Si2CGe (P3m1), P substituting for C, 1 in 9; DFT-PBEsol; unit-cell edge length a: 3.489 Å; unit-cell edge length c: 5.945 Å; avg. dopant–NN distance (4 neighbors): 2.368 Å; ΔV/V (per-atom volumes): 3.819 %
Sn$_2$CuAu(10-10) surface (P-3m1), film 14.9 angstroms in thickness; DFT-PBE; average nearest-neighbor distance: 2.690 Å; vertical distance between the film's topmost and bottommost nuclei: 13.30 Å; shortest interatomic contact: 2.635 Å
AgLi$_2$Cl$_3$(010) surface (Immm), film 13.1 angstroms in thickness; PW91; theoretical lowest direct bandgap: 2.951 eV
ordered Hf$_{0.5}$Ti$_{0.5}$C(10-10) surface (R-3m), film 4.6 angstroms in thickness; DFT-r2SCAN (remark: doubtful: it includes the strain energy of another functional's geometry); γ$_{surf}$: 4.33 J m⁻²
NiPdGe$_2$ (Pmn2$_1$); PET-OMat-S (machine-learned potential); G$_{VRH}$: 43.22 GPa; Hill-averaged Young's modulus: 116.0 GPa; ν$_{VRH}$: 0.341; isotropic aggregate V$_P$: 4.605 km/s; speed of sound (shear waves, polycrystal): 2.260 km/s; Debye temperature from elastic constants: 304.8 K
ordered InAs$_{0.5}$Sb$_{0.5}$(010) surface (Cm), film 5.7 angstroms in thickness; DFT-PBEsol; vacuum work function: 4.42 eV
ordered AgCl$_{0.5}$I$_{0.5}$ (P4mm); PBEsol+D3(BJ); theoretical energy gap: 1.08 eV
MoSSe (Cm); HSE06@PBE; theoretical energy gap: 1.28 eV; vs observed: MoSSe (P3m1): optical gap = 1.78 eV (film, 1 layer, 0 K, photoluminescence of the neutral exciton)
ZnCdMgTe$_3$(11-20) surface (P3m1), film 4.5 angstroms in thickness; DFT-PBE; theoretical lowest direct bandgap: 2.321 eV
In$_2$NAs (P3m1); DFT-PBEsol; atomic volume: 21.3 Å^3/atom
ordered GaTe$_{0.5}$Se$_{0.5}$ (P3m1), 2D form, 4 layers thick; HSE06@PBE; theoretical energy gap: 0.92 eV; vs observed: GaTe0.5Se0.5 (alloy, monoclinic, C2/m): band gap = 1.8 eV (nanostructure, photoluminescence)
Sn$_2$AuPd$_2$Ag(10-10) surface (P-3m1), film 12.1 angstroms in thickness; DFT (LDA) (remark: doubtful: the cells may differ in a second way, such as a distortion that only some of them made, so their differences needn't come from the stated change); vacuum work function: 4.66 eV
Sc3InGaN5 (R3m); DFT (LDA); atomic volume: 10.8 Å^3/atom
Fe$_2$ZnO$_4$ (I4$_1$/amd), Fe$_\text{Zn}$[0] defect, 28-atom supercell; PBE0 (remark: doubtful: the moment doesn't fit the electron count, so bands are partly filled on this k-mesh); theoretical largest E$_g$ near the Fermi energy: 1.992 eV; theoretical energy gap between occupied and unoccupied states: 0.000 eV; net spin magnetic moment per cell: 5 μ_B; highest spin magnetic moment among all atomic sites: 4.213 μ_B; vs observed: undoped Fe2ZnO4 (Fd-3m): optical gap = 1.92 eV
ordered MgSn$_{0.25}$Si$_{0.75}$N$_2$ (P3m1); DFT-PBE (remark: doubtful); ε$_s$: 11.0
ilmenite NaSbO$_3$(11-20) surface, film 5.3 angstroms in thickness; DFT-r2SCAN (remark: doubtful: the cells may differ in a second way, such as a distortion that only some of them made, so their differences needn't come from the stated change); ionization potential: 7.04 eV
SnCuMn$_2$(100) surface (Ama2), film 8.6 angstroms in thickness; DFT-PBEsol; electronic DOS in a window of about ±0.2 eV centered on the Fermi energy: 0.794 states/eV per atom; spin polarization near the Fermi level: -15.49 %; highest spin magnetic moment among all atomic sites: 3.186 μ_B
Al$_4$CuIr (I422); MACE-MPA-0 (machine-learned potential); lowest zone-center optical phonon frequency (negative if imaginary): 133.0 cm^-1
ordered Cs$_{1.5}$K$_{0.5}$PdCl$_4$ (Fmmm); DFT-r2SCAN (remark: doubtful: it includes the strain energy of another functional's geometry); ΔH$_f$: -1.62 eV per atom
C54 TiSi2 (Fddd), (010) surface, 6.2 Å film; DFT-PBE; average nearest-neighbor distance: 2.523 Å; vertical distance between the film's topmost and bottommost nuclei: 5.201 Å; shortest interatomic contact: 2.489 Å
ordered Ge$_{0.5}$Si$_{0.5}$O$_2$(100) surface (Pmn2$_1$), film 8.3 angstroms in thickness; DFT-PBEsol; average nearest-neighbor distance: 1.752 Å; vertical distance between the film's topmost and bottommost nuclei: 7.539 Å; shortest interatomic contact: 1.658 Å
ordered Hf$_{0.5}$Ti$_{0.5}$Si(010) surface (P2$_1$/m), film 5.5 angstroms in thickness; DFT-PBE; electronic DOS in a window of about ±0.2 eV centered on the Fermi energy: 0.505 states/eV per atom
Re (P63/mmc); DFT-PBE; unit-cell edge length a: 2.775 Å; unit-cell edge length c: 8.952 Å; crystallographic density D$_x$: 20.71 g/cm³; average nearest-neighbor distance: 2.752 Å; shortest interatomic contact: 2.752 Å; vs observed: Re (hexagonal, P63/mmc): density = 21 g/cm³ (293.15 K)
wurtzite CdTe(11-20) surface (P6$_3$mc), film 7.0 angstroms in thickness; PBE+D3(BJ); ionization potential: 5.48 eV; vs observed: CdTe (F-43m): ionisation energy = 5.7 eV